Computed values

DFT-r2SCAN run on Hf3Ni2Si4 (C2/m) finished: electronic DOS in a window of about ±0.2 eV centered on the Fermi energy = 0.317 states/eV per atom
DFT-PBEsol run on BaSrPtO3 (C2/m, No. 12), (100) slab, 19.4 Å thick finished: calculated bandgap = 0.55 eV
DFT-PBEsol run on CdSn4Se5 (I4/mmm, No. 139) finished: volume = 25.6 A^3/atom
optB88-vdW run on Y4PtAl3 (Pmm2, No. 25), Cu_Pt, 1 of 4 replaced (remark: doubtful: it includes the strain energy of another functional's geometry) finished: energy of substitution = 2.17 eV
MACE-MPA-0+D3(BJ) (machine-learned potential) run on MgZnCdHgTe4 (I-4, No. 82) finished: Voigt–Reuss–Hill shear modulus = 13.45 GPa, Young's modulus (Voigt–Reuss–Hill average) = 36.52 GPa, elastic stiffness coefficient c11 = 51.77 GPa, elastic stiffness coefficient c12 = 37.09 GPa, elastic stiffness coefficient c13 = 38.03 GPa, elastic stiffness coefficient c33 = 53.66 GPa
optB88-vdW run on HfSb (P213), Nb substituting for Hf, 1 in 16 finished: electronic DOS in a window of about ±0.4 eV centered on the Fermi energy = 0.415 states/eV per atom
DFT-r2SCAN run on orthorhombic SrGe2, Ca_Sr (9-fold site), 1 of 8 replaced finished: lattice constant a = 8.701 Å, cell length b = 6.564 Å, cell length c = 11.19 Å, mean distance between the dopant and its 9 nearest neighbours = 3.271 Å, ΔV/V (per-atom volumes) = -1.690 %
PET-OMat-S (machine-learned potential) run on Hf2TaAlC3 (R3m), neutral Hf vacancy (site 2 of 2), 28-atom cell, from the pure elements finished: energy of formation = 7.02 eV
DFT-r2SCAN run on Ti3AgS6 (R-3, No. 148), (11-20) slab, 8.8 Å thick finished: γ_surf = 0.52 J/m2
DFT-PBEsol run on LaCo4B4 (P4_2/n, No. 86), Lu_La, 1 of 4 replaced finished: electronic DOS in a window of about ±0.4 eV centered on the Fermi energy = 0.527 states/eV per atom
DFT-HSE06 run on MgAl2B6, thin film exposing the (10-10) face, thickness ≈ 14 Å, indexed as {11-20} in the underlying hexagonal cell finished: electronic DOS in a window of about ±0.2 eV centered on the Fermi energy = 0.132 states/eV per atom
DFT-r2SCAN run on TiTaNbRh (F-43m, No. 216), Zr_Ta, 1 of 8 replaced finished: energy of substitution = 0.16 eV
SevenNet-l3i5 (machine-learned potential) run on CoPt (I4_1/amd, No. 141), (101) slab, 10.0 Å thick finished: γ_surf = 2.46 J/m2
MACE-MPA-0 (machine-learned potential) run on MgIrCu2 (P4/mmm), neutral O interstitial, 32-atom cell, from the pure elements finished: energy of formation = -0.56 eV
HSE12 run on PtIn2 (Fm-3m, No. 225) finished: calculated bandgap = 0.00 eV
DFT-PBEsol run on AlB2-type HfB2 finished: volume = 9.7 A^3/atom; vs measured: volume = 9.90 Å³/atom (diffraction)
DFT-r2SCAN run on Al7P2AsSb4 (R3m, No. 160), Sn_Sb (site 1 of 4), 1 of 16 replaced finished: energy of substitution = 1.23 eV
DFT-HSE06 run on RbK2Tl3I6 (C2/m, No. 12) finished: harmonic mean of the directional hole effective masses = 1.200 m0, ΔH_mix relative to RbTlI2 (R-3m) and KTlI2 (R-3m) = 0.832 meV/atom
DFT-HSE06 run on In2B2PSb3 (P-4m2, No. 115) (remark: doubtful) finished: calculated bandgap = 0.24 eV
DFT-r2SCAN run on Ga8Sn (I4/mmm, No. 139), (100) slab, 8.7 Å thick finished: γ_surf = 0.34 J/m2
DFT-HSE06 run on Sr2SnGe2 (P4/mbm, No. 127), V_Ge⁰, periodic cell with 30 atoms finished: electronic DOS in a window of about ±0.4 eV centered on the Fermi energy = 0.352 states/eV per atom
DFT-HSE06 run on Nb4Mo8Ir3Rh (Cm, No. 8) finished: electronic DOS in a window of about ±0.4 eV centered on the Fermi energy = 0.784 states/eV per atom
r2SCAN+D4 run on AlPSiS, neutral Si-on-Al antisite in a sheet, 48-atom cell (remark: doubtful) finished: vacuum work function = 4.27 eV
DFT-PBEsol run on Pd2AuSnSb (P3m1) finished: electronic DOS in a window of about ±0.4 eV centered on the Fermi energy = 0.401 states/eV per atom
DFT-r2SCAN run on monoclinic Ba2BiSbO6 finished: lattice constant a = 10.46 Å, cell length b = 6.041 Å, cell length c = 6.094 Å
MACE-MPA-0 (machine-learned potential) run on MgZr3Co3Ru (Cm, No. 8) finished: volume = 15.9 A^3/atom
DFT-r2SCAN run on CrTi3C2N2 (P4mm, No. 99), V_N⁰ (next to 4 Cr and 2 Ti), periodic cell with 32 atoms finished: mean radial displacement of the defect's first coordination shell (positive outward) = 0.038 Å, max. displacement of host atoms = 0.079 Å
DFT-HSE06 run on La9In3O2 (P-3m1, No. 164), V_La⁰ (13-fold site), 28-atom cell, chemical potentials of the pure elements (remark: doubtful: it includes the strain energy of another functional's geometry) finished: energy of formation = 1.27 eV
HSE06+D3(BJ) run on HfSnPtS6 (P3m1, No. 156), Pt_Sn⁰, periodic cell with 36 atoms finished: calculated maximum gap around the Fermi energy = 1.529 eV, calculated energy gap between occupied and unoccupied states = 1.529 eV
WC run on chalcopyrite CdGeAs2 (I-42d, No. 122) (remark: doubtful: the k-points may have missed a band edge, or a crossing of bands) finished: calculated energy gap between occupied and unoccupied states = 0.197 eV
HSE06+D3(BJ) run on VTeSe4 (C2/m) finished: net magnetic moment μ = 0.17 Bohr magnetons per atom
r2SCAN+SOC run on Ti3GeC (Cmcm, No. 63), (110) slab, 12.1 Å thick finished: vacuum work function = 3.50 eV